Relaxed structures from a DFT study of Fe on Ge's site in Ge (Fd-3m)

They can include metastable forms and reference structures, such as a clean host or a free molecule. Learned potentials proposed many of the starting structures, and made any amorphous part.

A periodic cell (FeGe53, charge -2, net moment 4 μB), relaxed in HSE06 with forces of up to 0.11 eV/Å left:
54
Lattice="8.5147 -8.5147 0 8.5147 0 8.5147 0 -8.5147 8.5147" pbc="T T T"
Ge 7.814 -6.381 2.087
Ge 4.967 -3.549 2.129
Ge 2.128 -0.712 2.093
Ge 6.397 -7.753 3.544
Ge 9.28 -10.644 3.552
Ge 3.551 -4.971 3.571
Ge 7.814 -9.22 4.926
Ge 10.639 -6.385 4.928
Ge 4.957 -6.409 4.98
Ge 2.112 -3.568 4.985
Ge 7.818 -3.531 4.98
Ge 4.975 -0.689 4.979
Ge 9.257 -13.511 6.408
Ge 12.075 -10.656 6.389
Ge 6.397 -10.635 6.368
Ge 3.525 -7.775 6.405
Ge 9.226 -7.803 6.378
Ge 6.372 -4.955 6.389
Ge 7.803 -12.076 7.78
Ge 4.954 -9.23 7.78
Ge 10.648 -9.226 7.796
Ge 7.802 -6.382 7.796
Ge 13.494 -6.376 7.778
Ge 4.966 -3.549 7.832
Ge 10.646 -3.529 7.781
Ge 7.892 -0.614 7.835
Ge 2.034 -6.487 7.855
Ge 6.38 -13.474 9.24
Ge 12.027 -13.517 9.165
Ge 3.556 -10.65 9.243
Ge 9.223 -10.656 9.225
Ge 14.938 -10.606 9.162
Ge 6.371 -7.807 9.224
Ge 12.079 -7.8 9.222
Ge 9.228 -4.952 9.223
Fe 9.217 -16.332 9.345
Ge 10.644 -12.095 10.63
Ge 7.804 -9.223 10.638
Ge 13.522 -9.217 10.627
Ge 4.933 -6.387 10.63
Ge 10.645 -6.385 10.637
Ge 7.812 -3.508 10.627
Ge 14.906 -13.479 12.026
Ge 12.065 -10.636 12.026
Ge 12.057 -16.365 12.061
Ge 9.176 -13.479 12.065
Ge 6.383 -10.64 12.082
Ge 9.225 -7.804 12.08
Ge 13.484 -12.059 13.447
Ge 10.661 -9.237 13.479
Ge 7.791 -6.369 13.479
Ge 14.919 -16.344 14.913
Ge 12.055 -13.48 14.882
Ge 9.194 -10.618 14.914

A periodic cell (FeGe53), relaxed in HSE06 with forces of up to 0.11 eV/Å left:
54
Lattice="8.5147 -8.5147 0 8.5147 0 8.5147 0 -8.5147 8.5147" pbc="T T T"
Ge 7.835 -6.405 2.079
Ge 2.116 -0.691 2.08
Ge 4.973 -3.55 2.151
Ge 9.229 -10.645 3.539
Ge 6.392 -7.8 3.537
Ge 3.548 -4.976 3.559
Ge 7.812 -9.22 4.951
Ge 4.961 -6.39 4.985
Ge 10.649 -6.389 4.956
Ge 2.136 -3.563 4.987
Ge 7.812 -3.538 4.984
Ge 4.984 -0.71 4.982
Ge 9.233 -13.516 6.418
Ge 6.395 -10.64 6.371
Ge 12.064 -10.638 6.392
Ge 3.519 -7.798 6.418
Ge 9.23 -7.806 6.385
Ge 6.398 -4.974 6.391
Ge 7.821 -12.052 7.787
Ge 4.983 -9.215 7.785
Ge 10.647 -9.22 7.806
Ge 7.815 -6.391 7.806
Ge 13.478 -6.392 7.789
Ge 4.973 -3.551 7.789
Ge 10.645 -3.562 7.789
Ge 2.008 -6.515 7.927
Ge 7.929 -0.594 7.911
Ge 6.387 -13.473 9.183
Ge 12.041 -13.508 9.175
Ge 3.564 -10.652 9.182
Ge 9.233 -10.645 9.234
Ge 14.931 -10.62 9.175
Ge 6.389 -7.803 9.234
Ge 12.075 -7.809 9.234
Ge 9.228 -4.966 9.236
Fe 9.221 -16.333 9.356
Ge 10.669 -12.071 10.622
Ge 7.817 -9.218 10.642
Ge 13.505 -9.238 10.626
Ge 4.962 -6.368 10.622
Ge 10.646 -6.394 10.641
Ge 7.797 -3.535 10.624
Ge 12.071 -16.314 12.049
Ge 9.243 -13.481 12.049
Ge 14.906 -13.479 12.049
Ge 12.076 -10.643 12.049
Ge 6.4 -10.638 12.073
Ge 9.231 -7.805 12.081
Ge 13.491 -12.061 13.463
Ge 10.663 -9.229 13.478
Ge 7.805 -6.376 13.479
Ge 14.937 -16.317 14.925
Ge 12.072 -13.482 14.884
Ge 9.241 -10.615 14.925

A periodic cell (FeGe53, net moment 4 μB), relaxed in HSE06:
54
Lattice="8.5147 -8.5147 0 8.5147 0 8.5147 0 -8.5147 8.5147" pbc="T T T"
Ge 4.972 -3.55 2.134
Ge 7.797 -6.371 2.197
Ge 2.153 -0.724 2.198
Ge 3.548 -4.974 3.548
Ge 9.223 -10.656 3.556
Ge 6.377 -7.809 3.557
Ge 7.805 -9.229 4.972
Ge 4.958 -6.395 4.979
Ge 10.66 -6.379 4.977
Ge 2.127 -3.565 4.978
Ge 7.818 -3.535 4.978
Ge 4.987 -0.705 4.977
Ge 9.256 -13.506 6.397
Ge 6.387 -10.651 6.388
Ge 12.074 -10.651 6.383
Ge 3.531 -7.778 6.396
Ge 9.232 -7.805 6.383
Ge 6.387 -4.963 6.382
Ge 7.834 -12.063 7.788
Ge 4.974 -9.203 7.786
Ge 10.652 -9.225 7.797
Ge 7.811 -6.385 7.797
Ge 13.488 -6.405 7.788
Ge 4.972 -3.551 7.817
Ge 10.632 -3.549 7.791
Ge 7.859 -0.66 7.846
Ge 2.08 -6.446 7.856
Ge 6.41 -13.498 9.181
Ge 12.052 -13.5 9.17
Ge 3.54 -10.625 9.18
Ge 9.236 -10.644 9.227
Ge 14.92 -10.628 9.17
Ge 6.392 -7.801 9.227
Ge 12.072 -7.81 9.226
Ge 9.227 -4.966 9.228
Fe 9.224 -16.329 9.315
Ge 10.666 -12.072 10.621
Ge 7.82 -9.217 10.637
Ge 13.501 -9.235 10.623
Ge 4.965 -6.372 10.621
Ge 10.644 -6.395 10.636
Ge 7.8 -3.535 10.621
Ge 14.912 -13.483 12.048
Ge 12.069 -10.64 12.048
Ge 12.086 -16.31 12.07
Ge 9.246 -13.47 12.068
Ge 6.399 -10.64 12.06
Ge 9.232 -7.805 12.076
Ge 13.492 -12.06 13.46
Ge 10.658 -9.226 13.485
Ge 7.809 -6.381 13.486
Ge 14.927 -16.342 14.905
Ge 12.081 -13.47 14.901
Ge 9.215 -10.624 14.906

A periodic cell (FeGe53, net moment 2 μB), relaxed in HSE06:
54
Lattice="8.5147 -8.5147 0 8.5147 0 8.5147 0 -8.5147 8.5147" pbc="T T T"
Ge 7.757 -6.376 2.144
Ge 4.968 -3.545 2.127
Ge 2.152 -0.743 2.142
Ge 9.22 -10.651 3.539
Ge 6.367 -7.806 3.548
Ge 3.548 -4.963 3.546
Ge 7.81 -9.218 4.947
Ge 10.64 -6.392 4.945
Ge 4.956 -6.387 4.968
Ge 2.124 -3.557 4.969
Ge 7.808 -3.536 4.97
Ge 4.978 -0.709 4.969
Ge 9.256 -13.496 6.409
Ge 6.393 -10.637 6.371
Ge 12.065 -10.645 6.378
Ge 3.538 -7.768 6.404
Ge 9.225 -7.803 6.38
Ge 6.386 -4.964 6.378
Ge 7.822 -12.052 7.783
Ge 4.979 -9.206 7.779
Ge 10.645 -9.224 7.79
Ge 7.805 -6.384 7.791
Ge 13.467 -6.394 7.783
Ge 10.636 -3.561 7.786
Ge 4.967 -3.548 7.797
Ge 2.105 -6.421 7.868
Ge 7.814 -0.692 7.868
Ge 6.384 -13.478 9.177
Ge 12.063 -13.482 9.185
Ge 3.554 -10.641 9.175
Ge 9.226 -10.637 9.226
Ge 14.894 -10.649 9.199
Ge 6.393 -7.803 9.226
Ge 12.056 -7.803 9.225
Ge 9.224 -4.971 9.225
Fe 9.223 -16.319 9.298
Ge 10.657 -12.06 10.62
Ge 7.813 -9.216 10.641
Ge 13.477 -9.232 10.626
Ge 4.971 -6.373 10.621
Ge 10.639 -6.388 10.642
Ge 7.797 -3.55 10.627
Ge 12.074 -16.315 12.047
Ge 9.233 -13.481 12.041
Ge 14.906 -13.487 12.064
Ge 6.392 -10.64 12.059
Ge 12.057 -10.638 12.064
Ge 9.226 -7.803 12.08
Ge 13.484 -12.061 13.467
Ge 10.653 -9.213 13.495
Ge 7.813 -6.379 13.495
Ge 14.917 -16.329 14.917
Ge 12.057 -13.486 14.88
Ge 9.223 -10.623 14.921

A periodic cell (FeGe53, charge -3, net moment 1 μB), relaxed in HSE06:
54
Lattice="8.5147 -8.5147 0 8.5147 0 8.5147 0 -8.5147 8.5147" pbc="T T T"
Ge 8.027 -6.625 2.037
Ge 4.97 -3.554 2.049
Ge 1.91 -0.483 2.038
Ge 9.272 -10.589 3.521
Ge 6.442 -7.769 3.526
Ge 3.573 -4.949 3.548
Ge 4.984 -6.399 4.937
Ge 7.823 -3.561 4.941
Ge 2.12 -3.54 4.936
Ge 4.962 -0.703 4.941
Ge 7.796 -9.242 4.957
Ge 10.664 -6.374 4.962
Ge 9.295 -13.482 6.394
Ge 12.082 -10.668 6.383
Ge 6.392 -10.649 6.413
Ge 9.229 -7.81 6.388
Ge 3.563 -7.75 6.388
Ge 6.372 -4.955 6.384
Ge 7.815 -12.101 7.799
Ge 4.942 -9.225 7.798
Ge 10.657 -9.238 7.802
Ge 2.123 -6.417 7.848
Ge 7.801 -6.381 7.802
Ge 13.515 -6.393 7.794
Ge 4.971 -3.552 7.842
Ge 10.64 -3.517 7.798
Ge 7.861 -0.646 7.899
Fe 9.256 -16.295 9.065
Ge 12.059 -13.497 9.196
Ge 9.229 -10.663 9.235
Ge 14.921 -10.628 9.184
Ge 6.377 -7.809 9.235
Ge 12.083 -7.81 9.234
Ge 9.229 -4.956 9.236
Ge 6.478 -13.58 9.271
Ge 3.46 -10.557 9.272
Ge 13.518 -9.232 10.649
Ge 7.808 -3.516 10.646
Ge 10.647 -12.099 10.652
Ge 7.807 -9.231 10.651
Ge 4.943 -6.391 10.653
Ge 10.651 -6.389 10.651
Ge 12.013 -16.365 12.046
Ge 9.186 -13.546 12.041
Ge 14.918 -13.493 12.064
Ge 6.367 -10.672 12.059
Ge 12.058 -10.64 12.066
Ge 9.228 -7.808 12.094
Ge 13.488 -12.067 13.479
Ge 10.647 -9.235 13.52
Ge 7.803 -6.389 13.522
Ge 14.903 -16.393 14.918
Ge 12.067 -13.48 14.928
Ge 9.155 -10.642 14.923

A periodic cell (FeGe53, charge -3, net moment 3 μB), relaxed in HSE06:
54
Lattice="8.5147 -8.5147 0 8.5147 0 8.5147 0 -8.5147 8.5147" pbc="T T T"
Ge 7.882 -6.46 2.028
Ge 2.066 -0.639 2.027
Ge 4.972 -3.551 2.108
Ge 9.301 -10.612 3.525
Ge 6.425 -7.737 3.526
Ge 3.558 -4.965 3.57
Ge 7.817 -9.221 4.917
Ge 10.644 -6.395 4.921
Ge 4.966 -6.421 4.968
Ge 2.103 -3.556 4.968
Ge 7.839 -3.547 4.968
Ge 4.977 -0.683 4.968
Ge 9.279 -13.501 6.414
Ge 12.08 -10.659 6.386
Ge 6.406 -10.632 6.375
Ge 3.536 -7.759 6.415
Ge 9.229 -7.809 6.378
Ge 6.378 -4.96 6.387
Ge 7.801 -12.087 7.79
Ge 4.95 -9.237 7.79
Ge 10.651 -9.231 7.803
Ge 7.807 -6.388 7.803
Ge 13.508 -6.38 7.792
Ge 4.971 -3.552 7.839
Ge 10.659 -3.531 7.791
Ge 2.053 -6.47 7.864
Ge 7.894 -0.63 7.862
Fe 9.231 -16.322 9.226
Ge 12.037 -13.516 9.165
Ge 9.228 -10.665 9.232
Ge 14.94 -10.614 9.162
Ge 6.371 -7.81 9.231
Ge 12.086 -7.808 9.231
Ge 9.231 -4.952 9.23
Ge 6.404 -13.498 9.278
Ge 3.539 -10.634 9.278
Ge 10.647 -12.106 10.641
Ge 7.809 -9.228 10.643
Ge 13.531 -9.224 10.638
Ge 4.932 -6.39 10.641
Ge 10.649 -6.389 10.643
Ge 7.815 -3.508 10.638
Ge 12.036 -16.39 12.044
Ge 9.161 -13.517 12.044
Ge 14.914 -13.488 12.041
Ge 12.065 -10.639 12.041
Ge 6.385 -10.652 12.083
Ge 9.23 -7.809 12.089
Ge 13.488 -12.064 13.462
Ge 10.66 -9.239 13.503
Ge 7.801 -6.379 13.502
Ge 14.923 -16.372 14.929
Ge 12.057 -13.497 14.89
Ge 9.18 -10.632 14.929

A periodic cell (FeGe53, charge -1, net moment 1 μB), relaxed in HSE06:
54
Lattice="8.5147 -8.5147 0 8.5147 0 8.5147 0 -8.5147 8.5147" pbc="T T T"
Ge 7.838 -6.441 2.054
Ge 4.969 -3.545 2.118
Ge 2.08 -0.669 2.053
Ge 9.24 -10.627 3.514
Ge 6.396 -7.787 3.517
Ge 3.552 -4.96 3.553
Ge 7.808 -9.219 4.931
Ge 10.641 -6.39 4.933
Ge 4.97 -6.398 4.955
Ge 2.114 -3.545 4.957
Ge 7.819 -3.546 4.962
Ge 4.967 -0.696 4.96
Ge 9.278 -13.495 6.423
Ge 6.399 -10.632 6.372
Ge 12.066 -10.647 6.375
Ge 9.225 -7.805 6.375
Ge 3.541 -7.749 6.418
Ge 6.383 -4.963 6.375
Ge 7.819 -12.059 7.783
Ge 4.972 -9.211 7.78
Ge 10.645 -9.226 7.791
Ge 7.804 -6.384 7.791
Ge 13.475 -6.391 7.784
Ge 4.964 -3.55 7.798
Ge 10.637 -3.553 7.786
Ge 2.12 -6.406 7.916
Ge 7.808 -0.696 7.933
Fe 9.222 -16.321 9.2
Ge 6.393 -13.487 9.198
Ge 12.079 -13.465 9.2
Ge 14.876 -10.667 9.208
Ge 3.544 -10.634 9.198
Ge 9.225 -10.639 9.23
Ge 6.389 -7.804 9.229
Ge 12.06 -7.805 9.228
Ge 9.224 -4.969 9.229
Ge 10.656 -12.061 10.634
Ge 7.812 -9.216 10.649
Ge 13.478 -9.234 10.637
Ge 4.969 -6.373 10.634
Ge 10.639 -6.39 10.649
Ge 7.795 -3.55 10.637
Ge 12.048 -16.333 12.026
Ge 9.213 -13.501 12.023
Ge 14.914 -13.495 12.079
Ge 6.386 -10.644 12.068
Ge 12.049 -10.63 12.078
Ge 9.226 -7.803 12.097
Ge 13.484 -12.06 13.472
Ge 10.647 -9.214 13.523
Ge 7.814 -6.385 13.524
Ge 14.917 -16.354 14.937
Ge 12.054 -13.489 14.884
Ge 9.192 -10.621 14.941

A periodic cell (FeGe53, charge -1, net moment 3 μB), relaxed in HSE06:
54
Lattice="8.5147 -8.5147 0 8.5147 0 8.5147 0 -8.5147 8.5147" pbc="T T T"
Ge 4.965 -3.549 2.1
Ge 7.822 -6.403 2.175
Ge 2.119 -0.684 2.175
Ge 3.552 -4.961 3.543
Ge 9.235 -10.644 3.551
Ge 6.379 -7.793 3.555
Ge 7.803 -9.225 4.96
Ge 4.954 -6.396 4.963
Ge 10.65 -6.38 4.965
Ge 2.116 -3.56 4.962
Ge 7.813 -3.537 4.963
Ge 4.978 -0.704 4.963
Ge 9.267 -13.498 6.392
Ge 12.075 -10.66 6.375
Ge 6.389 -10.641 6.39
Ge 3.533 -7.761 6.388
Ge 9.225 -7.804 6.387
Ge 6.37 -4.953 6.375
Ge 7.829 -12.068 7.783
Ge 4.962 -9.2 7.78
Ge 10.653 -9.232 7.789
Ge 2.064 -6.457 7.844
Ge 7.797 -6.376 7.789
Ge 13.488 -6.407 7.784
Ge 4.967 -3.548 7.827
Ge 10.622 -3.538 7.787
Ge 7.862 -0.643 7.829
Ge 6.421 -13.513 9.194
Ge 12.039 -13.507 9.166
Ge 3.518 -10.606 9.195
Ge 9.229 -10.644 9.227
Ge 14.926 -10.616 9.166
Ge 6.386 -7.8 9.226
Ge 12.062 -7.808 9.228
Ge 9.221 -4.966 9.228
Fe 9.217 -16.327 9.294
Ge 10.655 -12.079 10.622
Ge 7.813 -9.216 10.64
Ge 13.5 -9.23 10.623
Ge 4.952 -6.374 10.623
Ge 10.638 -6.391 10.643
Ge 7.799 -3.526 10.622
Ge 14.903 -13.476 12.046
Ge 12.066 -10.643 12.046
Ge 12.075 -16.326 12.072
Ge 9.219 -13.475 12.068
Ge 6.383 -10.648 12.051
Ge 9.225 -7.804 12.088
Ge 13.484 -12.06 13.47
Ge 10.657 -9.233 13.489
Ge 7.796 -6.372 13.489
Ge 14.911 -16.358 14.896
Ge 12.065 -13.477 14.907
Ge 9.186 -10.629 14.9

A periodic cell (FeGe53, charge -1, net moment 5 μB), relaxed in HSE06:
54
Lattice="8.5147 -8.5147 0 8.5147 0 8.5147 0 -8.5147 8.5147" pbc="T T T"
Ge 7.792 -6.366 2.128
Ge 4.967 -3.548 2.134
Ge 2.146 -0.725 2.128
Ge 9.245 -10.649 3.549
Ge 6.381 -7.781 3.548
Ge 3.545 -4.97 3.563
Ge 7.809 -9.219 4.941
Ge 10.643 -6.387 4.945
Ge 4.955 -6.399 4.975
Ge 2.116 -3.56 4.976
Ge 7.814 -3.537 4.975
Ge 4.977 -0.699 4.974
Ge 9.247 -13.501 6.402
Ge 12.068 -10.65 6.385
Ge 6.39 -10.636 6.374
Ge 3.527 -7.778 6.401
Ge 9.225 -7.804 6.383
Ge 6.378 -4.961 6.385
Ge 7.809 -12.066 7.782
Ge 4.96 -9.219 7.782
Ge 10.647 -9.225 7.796
Ge 2.06 -6.453 7.846
Ge 7.803 -6.383 7.796
Ge 13.489 -6.387 7.783
Ge 4.965 -3.549 7.811
Ge 10.643 -3.543 7.783
Ge 7.865 -0.65 7.834
Ge 6.38 -13.472 9.219
Ge 12.042 -13.501 9.169
Ge 3.556 -10.649 9.219
Ge 9.225 -10.648 9.225
Ge 14.92 -10.625 9.169
Ge 6.379 -7.805 9.225
Ge 12.071 -7.802 9.224
Ge 9.226 -4.96 9.224
Fe 9.217 -16.327 9.322
Ge 10.653 -12.081 10.622
Ge 7.808 -9.22 10.637
Ge 13.507 -9.227 10.621
Ge 4.946 -6.378 10.622
Ge 10.643 -6.387 10.637
Ge 7.801 -3.525 10.621
Ge 14.904 -13.481 12.039
Ge 12.064 -10.637 12.039
Ge 12.07 -16.337 12.062
Ge 9.21 -13.473 12.063
Ge 6.39 -10.639 12.075
Ge 9.226 -7.804 12.078
Ge 13.485 -12.058 13.454
Ge 10.656 -9.23 13.481
Ge 7.798 -6.374 13.481
Ge 14.92 -16.339 14.91
Ge 12.065 -13.481 14.887
Ge 9.208 -10.625 14.911

A periodic cell (FeGe53, charge -2, net moment 2 μB), relaxed in DD-RSH-CAM:
54
Lattice="8.5147 -8.5147 0 8.5147 0 8.5147 0 -8.5147 8.5147" pbc="T T T"
Ge 4.966 -3.549 2.083
Ge 7.818 -6.399 2.205
Ge 2.123 -0.688 2.205
Ge 3.552 -4.963 3.527
Ge 9.232 -10.647 3.576
Ge 6.377 -7.8 3.579
Ge 4.949 -6.391 4.948
Ge 2.125 -3.567 4.946
Ge 7.806 -3.533 4.946
Ge 4.981 -0.708 4.946
Ge 7.804 -9.225 4.981
Ge 10.652 -6.378 4.989
Ge 9.267 -13.493 6.378
Ge 6.379 -10.652 6.408
Ge 12.072 -10.657 6.374
Ge 3.538 -7.764 6.376
Ge 9.226 -7.803 6.42
Ge 6.373 -4.956 6.374
Ge 7.83 -12.083 7.784
Ge 4.951 -9.199 7.783
Ge 10.655 -9.238 7.801
Ge 2.091 -6.431 7.806
Ge 7.792 -6.373 7.801
Ge 13.502 -6.406 7.787
Ge 4.965 -3.55 7.804
Ge 10.623 -3.522 7.789
Ge 7.841 -0.665 7.793
Ge 6.429 -13.522 9.22
Ge 12.043 -13.502 9.161
Ge 9.232 -10.663 9.239
Ge 3.511 -10.597 9.221
Ge 14.922 -10.62 9.153
Ge 6.369 -7.796 9.239
Ge 12.078 -7.811 9.234
Ge 9.218 -4.947 9.234
Fe 9.219 -16.325 9.261
Ge 10.655 -12.097 10.625
Ge 7.808 -9.221 10.621
Ge 13.516 -9.232 10.623
Ge 4.936 -6.373 10.626
Ge 10.639 -6.389 10.622
Ge 7.798 -3.509 10.622
Ge 14.899 -13.47 12.045
Ge 6.38 -10.65 12.042
Ge 12.07 -10.647 12.045
Ge 12.074 -16.318 12.101
Ge 9.224 -13.475 12.097
Ge 9.223 -7.805 12.067
Ge 13.484 -12.06 13.466
Ge 10.651 -9.229 13.472
Ge 7.8 -6.377 13.472
Ge 14.905 -16.356 14.884
Ge 12.077 -13.464 14.928
Ge 9.186 -10.635 14.886

A periodic cell (FeGe53, charge -4), relaxed in DD-RSH-CAM:
54
Lattice="8.5147 -8.5147 0 8.5147 0 8.5147 0 -8.5147 8.5147" pbc="T T T"
Ge 1.982 -0.559 1.997
Ge 7.917 -6.51 2.06
Ge 4.951 -3.545 2.083
Ge 9.256 -10.601 3.496
Ge 6.409 -7.784 3.529
Ge 3.537 -4.967 3.542
Ge 7.8 -9.24 4.93
Ge 4.955 -6.413 4.926
Ge 10.656 -6.39 4.932
Ge 2.091 -3.546 4.92
Ge 7.82 -3.549 4.918
Ge 4.958 -0.686 4.916
Ge 9.283 -13.491 6.409
Ge 12.064 -10.656 6.355
Ge 6.393 -10.649 6.398
Ge 3.545 -7.756 6.404
Ge 9.223 -7.814 6.381
Ge 6.373 -4.966 6.359
Ge 7.81 -12.091 7.795
Ge 4.948 -9.227 7.786
Ge 10.652 -9.239 7.763
Ge 7.795 -6.383 7.756
Ge 13.494 -6.409 7.799
Ge 4.956 -3.555 7.757
Ge 10.627 -3.543 7.789
Ge 2.165 -6.37 7.869
Ge 7.77 -0.747 7.89
Fe 9.188 -16.286 9.052
Ge 12.104 -13.45 9.217
Ge 9.239 -10.659 9.233
Ge 14.845 -10.699 9.222
Ge 3.485 -10.597 9.247
Ge 6.378 -7.797 9.225
Ge 12.059 -7.832 9.245
Ge 9.197 -4.97 9.236
Ge 6.421 -13.532 9.264
Ge 10.659 -12.082 10.635
Ge 7.811 -9.221 10.607
Ge 13.484 -9.248 10.643
Ge 4.958 -6.381 10.631
Ge 10.623 -6.403 10.622
Ge 7.783 -3.546 10.637
Ge 12.019 -16.359 12.023
Ge 9.197 -13.516 12.048
Ge 14.911 -13.507 12.096
Ge 6.378 -10.646 12.052
Ge 12.045 -10.643 12.105
Ge 9.211 -7.817 12.101
Ge 13.479 -12.078 13.476
Ge 10.626 -9.229 13.516
Ge 7.803 -6.404 13.519
Ge 14.897 -16.396 14.935
Ge 12.055 -13.501 14.928
Ge 9.151 -10.651 14.934

A periodic cell (FeGe53, charge -4, net moment 4 μB), relaxed in DD-RSH-CAM with forces of up to 0.20 eV/Å left:
54
Lattice="8.5147 -8.5147 0 8.5147 0 8.5147 0 -8.5147 8.5147" pbc="T T T"
Ge 7.802 -6.384 2.101
Ge 4.957 -3.55 2.085
Ge 2.115 -0.697 2.078
Ge 9.264 -10.629 3.53
Ge 6.395 -7.771 3.538
Ge 3.543 -4.97 3.55
Ge 7.81 -9.222 4.922
Ge 4.955 -6.416 4.935
Ge 10.637 -6.396 4.925
Ge 2.098 -3.555 4.931
Ge 7.82 -3.552 4.93
Ge 4.961 -0.692 4.926
Ge 9.275 -13.488 6.389
Ge 12.071 -10.665 6.368
Ge 6.397 -10.637 6.387
Ge 3.541 -7.759 6.392
Ge 9.221 -7.811 6.394
Ge 6.366 -4.961 6.371
Ge 7.817 -12.08 7.78
Ge 4.954 -9.215 7.777
Ge 10.65 -9.242 7.77
Ge 2.106 -6.41 7.8
Ge 7.791 -6.382 7.772
Ge 13.483 -6.412 7.786
Ge 4.959 -3.557 7.793
Ge 10.617 -3.547 7.782
Ge 7.809 -0.706 7.79
Fe 9.201 -16.32 9.213
Ge 6.379 -13.489 9.238
Ge 12.049 -13.498 9.182
Ge 9.234 -10.659 9.24
Ge 3.535 -10.645 9.233
Ge 14.9 -10.643 9.182
Ge 6.374 -7.8 9.239
Ge 12.059 -7.828 9.245
Ge 9.201 -4.968 9.245
Ge 10.652 -12.097 10.627
Ge 7.81 -9.222 10.623
Ge 13.503 -9.24 10.627
Ge 4.936 -6.381 10.625
Ge 10.624 -6.403 10.632
Ge 7.788 -3.526 10.628
Ge 12.042 -16.365 12.053
Ge 9.184 -13.498 12.062
Ge 14.898 -13.491 12.068
Ge 6.377 -10.652 12.064
Ge 12.057 -10.648 12.069
Ge 9.214 -7.816 12.11
Ge 13.476 -12.072 13.472
Ge 10.645 -9.242 13.498
Ge 7.788 -6.386 13.5
Ge 14.888 -16.384 14.908
Ge 12.045 -13.5 14.916
Ge 9.161 -10.654 14.907

A periodic cell (FeGe53, charge -2), relaxed in DD-RSH-CAM:
54
Lattice="8.5147 -8.5147 0 8.5147 0 8.5147 0 -8.5147 8.5147" pbc="T T T"
Ge 7.941 -6.513 2.002
Ge 2 -0.575 2.003
Ge 4.968 -3.547 2.077
Ge 9.277 -10.596 3.506
Ge 6.434 -7.749 3.506
Ge 3.56 -4.954 3.543
Ge 7.804 -9.223 4.923
Ge 4.977 -6.401 4.936
Ge 10.646 -6.384 4.932
Ge 7.823 -3.552 4.943
Ge 2.111 -3.539 4.938
Ge 4.96 -0.693 4.941
Ge 9.288 -13.471 6.413
Ge 6.403 -10.626 6.391
Ge 12.064 -10.646 6.377
Ge 9.223 -7.806 6.371
Ge 3.563 -7.74 6.411
Ge 6.383 -4.965 6.376
Ge 7.808 -12.074 7.799
Ge 4.955 -9.222 7.798
Ge 10.642 -9.223 7.799
Ge 7.806 -6.388 7.799
Ge 13.494 -6.387 7.801
Ge 4.963 -3.552 7.801
Ge 10.641 -3.535 7.802
Ge 2.179 -6.342 7.87
Ge 7.761 -0.745 7.892
Fe 9.231 -16.313 9.009
Ge 12.099 -13.444 9.234
Ge 14.859 -10.686 9.23
Ge 9.228 -10.649 9.238
Ge 6.379 -7.801 9.238
Ge 12.07 -7.81 9.238
Ge 9.219 -4.96 9.238
Ge 6.431 -13.524 9.255
Ge 3.504 -10.599 9.255
Ge 10.647 -12.07 10.665
Ge 7.811 -9.217 10.652
Ge 13.496 -9.228 10.661
Ge 4.956 -6.383 10.664
Ge 10.637 -6.393 10.651
Ge 7.801 -3.537 10.662
Ge 12.017 -16.37 12.029
Ge 9.177 -13.526 12.029
Ge 14.913 -13.494 12.094
Ge 6.375 -10.655 12.059
Ge 12.053 -10.628 12.094
Ge 9.225 -7.804 12.109
Ge 13.483 -12.061 13.494
Ge 10.641 -9.221 13.543
Ge 7.806 -6.39 13.543
Ge 14.89 -16.382 14.934
Ge 12.05 -13.493 14.91
Ge 9.162 -10.648 14.937

A periodic cell (FeGe53, charge -2, net moment 4 μB), relaxed in DD-RSH-CAM with forces of up to 0.10 eV/Å left:
54
Lattice="8.5147 -8.5147 0 8.5147 0 8.5147 0 -8.5147 8.5147" pbc="T T T"
Ge 7.809 -6.365 2.094
Ge 4.966 -3.547 2.109
Ge 2.134 -0.718 2.095
Ge 9.277 -10.636 3.539
Ge 6.407 -7.755 3.53
Ge 3.554 -4.964 3.565
Ge 7.82 -9.213 4.921
Ge 10.633 -6.393 4.926
Ge 4.964 -6.415 4.966
Ge 2.106 -3.555 4.97
Ge 7.826 -3.542 4.97
Ge 4.969 -0.682 4.966
Ge 9.268 -13.486 6.407
Ge 12.073 -10.652 6.386
Ge 6.4 -10.625 6.37
Ge 3.539 -7.766 6.405
Ge 9.225 -7.804 6.384
Ge 6.374 -4.96 6.386
Ge 7.806 -12.065 7.788
Ge 4.958 -9.223 7.791
Ge 10.648 -9.227 7.799
Ge 2.092 -6.423 7.82
Ge 7.801 -6.383 7.799
Ge 13.492 -6.385 7.794
Ge 4.964 -3.55 7.829
Ge 10.644 -3.542 7.79
Ge 7.834 -0.679 7.808
Ge 6.383 -13.471 9.247
Ge 12.04 -13.5 9.172
Ge 3.553 -10.65 9.248
Ge 9.224 -10.647 9.233
Ge 14.922 -10.627 9.17
Ge 6.378 -7.804 9.233
Ge 12.071 -7.804 9.232
Ge 9.226 -4.962 9.232
Fe 9.217 -16.327 9.258
Ge 10.646 -12.086 10.634
Ge 7.806 -9.22 10.648
Ge 13.516 -9.223 10.629
Ge 4.938 -6.382 10.632
Ge 10.643 -6.389 10.648
Ge 7.808 -3.519 10.631
Ge 12.048 -16.362 12.05
Ge 14.907 -13.483 12.047
Ge 12.063 -10.634 12.047
Ge 9.18 -13.484 12.058
Ge 6.38 -10.645 12.079
Ge 9.225 -7.804 12.092
Ge 13.484 -12.06 13.464
Ge 10.651 -9.234 13.501
Ge 7.8 -6.374 13.501
Ge 14.907 -16.354 14.917
Ge 12.054 -13.493 14.887
Ge 9.184 -10.641 14.917
